Simulation summary

| compound | symmetry | case | functional | result | experiment |
|---|---|---|---|---|---|
| Mg3FCl5 | P3m1 | neutral F vacancy, 36-atom cell, from the pure elements | PBE+D3(BJ) | formation energy 6.34 eV | - |
| sodium bismuthide (Na₃Bi) | Fm3̄m, no. 225 | (110) facet, 10.8 Å film | GGA-PBEsol | calculated band gap 0.00 eV | Na3Bi (6-layer polytype, P63/mmc): band gap 0.07 eV (film, 4 layers, 4.5 K, scanning tunnelling spectroscopy) |
| AlGaPBr | - | 2D sheet | GGA-PBEsol | ionization potential 5.37 eV | - |
| Bi₂OS₂ | P4/nmm, no. 129 | 2D sheet, 1 layer | r²SCAN+rVV10 | ionization potential 5.11 eV | - |
| titanium monoboride (TiB) | Pnma, no. 62 | (001) facet, 6.7 Å film | LDA | surface energy 3.56 J/m² | - |
| CsRbSn₄Cl₅Br₅ | P1, no. 1 | - | GGA-PBEsol | formation energy -1.42 eV per atom | - |
| Ru2CoNi3Al6 | Cmmm | - | GGA-PBE | density of states within about 0.4 eV of the Fermi level 0.425 states/eV per atom | - |
| scheelite-type zirconium silicate | - | (001) facet, 10.6 Å film | HSE06@PBE | calculated smallest direct gap 6.153 eV | - |